Calculations on MgV3N (space group Pm-3m) with r2SCAN+SOC yield a formation energy from the elements of -0.4 eV/atom.

With PBEsol, we obtain for Mg2AuGaSe4 (space group I-42m) (at 6 GPa) a V/N of 23 Å^3/atom.

Calculations on ZrVSb (space group I4/mmm) with r2SCAN yield a lowest zone-center optical phonon frequency (negative if imaginary) of 93.96 cm-1.

Calculations on InGa2AlAs4 (space group P3m1) with PET-MAD-S 1.6 (machine-learned potential) yield a lowest zone-center optical phonon frequency (negative if imaginary) of 43.36 cm-1.

With HSE06, we obtain for SrZnO2 (space group P3121) (on the lattice of BaZnO2) a calculated bandgap energy of 3.4 eV. Experimentally, SrZnO2 (Pnma) has a band gap of 3.95 eV (nanostructure, optical absorption edge).

With PBEsol, we obtain for ThTeF2 (space group Pmmn) (-1.6% uniaxial strain along [001]) a V/N of 19 Å^3/atom.

Calculations on Li5PS (space group P4/mmm) with HSE06 (remark: doubtful: it includes the strain energy of another functional's geometry) yield a formation energy from the elements of -1.0 eV/atom.

With PBEsol, we obtain for RuCoNiAl3 (space group P4mm) (-1% biaxial strain in the (110) plane) a V/N of 12 Å^3/atom.